First-principles data

At the PET-MAD-S 1.6+D3(BJ) (machine-learned potential) level, AgBiPCl (R3m) shows an atomic volume of 23.1 Å3/atom. According to SevenNet-l3i5 (machine-learned potential), HfGeSi2O8 (I-4m2) has an atomic volume of 10.4 Å3/atom. At the r²SCAN level, monoclinic Pb7Ba3Ge2 (C2/m, No. 12) shows an atomic volume of 32.5 Å3/atom. At the PET-MAD-S 1.6 (machine-learned potential) level, tetragonal ScNaK2F6 (P4/mmm, No. 123) shows an atomic volume of 15.1 Å3/atom. In the lab, ScNaK2F6 (Fm-3m) shows a volume of 15.20 Å³/atom (diffraction).